DFT results

Task: estimate the optB88-vdW result for a (010)-oriented surface of ordered Hf0.5Ti0.5Si (space group Pmc2_1, #26) (10.3 Å film).
Answer: work function 4.18 eV

Task: estimate the r²SCAN result for 2H-VS2 (space group P63/mmc).
Answer: net magnetic moment 0.31 μB/atom

Task: estimate the SevenNet-0 (machine-learned potential) result for neutral P_i in zinc-blende InP (space group F-43m, #216) (32-atom cell, In-rich).
Answer: formation energy 2.84 eV

Task: estimate the PBE result for C_N (site 3 of 4) in ordered In0.25Ga0.75N (space group P3m1, #156) (25% C) (remark: doubtful).
Answer: net spin moment of the cell 0.180 μB and largest spin moment on one atom 0.079 μB

Q: What does r²SCAN give for huntite-type YFe3B4O12 (space group R32) (remark: not the ground state)?
A: The largest spin moment on one atom is 4.164 μB.

Task: estimate the PBEsol result for a slab model of the (11-20) surface of Si3C (about 8 Å thick, with Sn for the outermost Si).
Answer: calculated band gap 0.00 eV

Q: What does PET-OMAD-S (machine-learned potential) give for HfWO4 (space group Cmmm, #65)?
A: The volume is 11.8 Å³/atom.

Task: estimate the r²SCAN result for Cd substituting for Al (site 2 of 3) in WAl5 (space group P6322) (1 in 30).
Answer: density of states within about 0.4 eV of the Fermi level 0.171 states/eV per atom

Experimentally, LaNbO4 (C2/c) has an optical gap of 4.35 eV (from a fit that allows for excitons, at an unstated temperature, by diffuse reflectance, on a powder).
Task: estimate the HSE06@PBE result for tetragonal LaNbO4.
Answer: calculated widest gap near the Fermi level 6.205 eV and calculated gap between filled and empty levels 6.205 eV

Q: What does RPBE give for In substituting for Cd (12-fold site) in KCd13 (space group Fm-3c) (1 in 26) (remark: doubtful: the k-mesh, or the interpolation on it, may be too coarse)?
A: The density of states within about 0.4 eV of the Fermi level is 0.216 states/eV per atom.

Q: What does HSE06 give for a (100)-oriented surface of ordered InAs0.6Sb0.4 (space group I-4m2, #119) (8.9 Å film)?
A: The ionization energy is 4.99 eV.

Task: estimate the r²SCAN result for a (010)-oriented surface of Nb2Se3 (space group P2_1/m, #11) (3.4 Å film) (remark: doubtful: it includes the strain energy of another functional's geometry).
Answer: surface energy 0.65 J/m2